| crystal | symmetry | theory | atomic volume [Å3/atom] | experiment |
|---|---|---|---|---|
| Sn$_{2}$Ge$_{2}$Se$_{3}$Te | Pm | LDA | 24.4 | - |
| Ge$_{4}$InBiSb$_{2}$Te$_{10}$ | Pm | PBE | 33.0 | - |
| Ni$_{2}$HfSi$_{2}$ | I4/mmm | SevenNet-l3i5 (machine-learned potential) | 13.7 | - |
| Ti2CrWC4 | R-3m | PET-OMat-S (machine-learned potential) | 9.8 | - |
| ZrVS2Se2 | Pm | PBE+D3(BJ) | 20.2 | - |
| Y2TaNbO8 | P2 | PBE | 12.5 | - |
| MoSeTe | P6$_{3}$mc | MACE-MPA-0+D3(BJ) (machine-learned potential) | 22.4 | - |
| InGa$_{2}$AsSb$_{2}$ | I$\bar{4}$m2 | MACE-MPA-0 (machine-learned potential) | 24.1 | - |
| Cu$_{2}$Ni | Immm | r2SCAN | 11.0 | - |
| InGaO3 | R32 | PBEsol | 11.2 | InGaO3 (P63/mmc): volume 11.42 Å³/atom (diffraction) |
| K2PdAs2 | Cmcm | PET-MAD-S 1.6 (machine-learned potential) | 28.2 | - |
| LiNbO$_{3}$ (LN) | C2/c | r2SCAN | 12.0 | LiNbO3 (R3c): volume 10.61 Å³/atom (293 K, diffraction) |
| NiPdGeSi | Pmn2$_{1}$ | PBE | 14.5 | - |
| NiTeSe | P3m1 | r2SCAN | 20.6 | - |
| Al$_{3}$Mg$_{5}$ | Amm2 | SevenNet-l3i5 (machine-learned potential) | 20.1 | - |
| Al$_{2}$AsSb | R3m | PBE | 26.7 | - |
| WNb$_{2}$CN$_{2}$ | Amm2 | PET-OMat-S (machine-learned potential) | 11.0 | - |
| Ni2Cu5 | C2/m | vdW-DF-C09 | 11.0 | - |
| MoTiC | I$\bar{4}$m2 | SevenNet-0 (machine-learned potential) | 12.8 | - |
| IrPtSi2 | P21/m | SevenNet-0 (machine-learned potential) | 15.0 | - |
| GaSc$_{3}$Zn$_{2}$O$_{8}$ | R$\bar{3}$m | MACE-MPA-0+D3(BJ) (machine-learned potential) | 11.7 | - |
| TiZrSi$_{2}$ | P2$_{1}$/m | PBEsol | 16.0 | - |
| Ga$_{5}$PAs$_{4}$ | R3m | PBE | 23.1 | - |
| Mo$_{3}$TiTe$_{8}$ | Pm | PBE+D3(BJ) | 24.1 | - |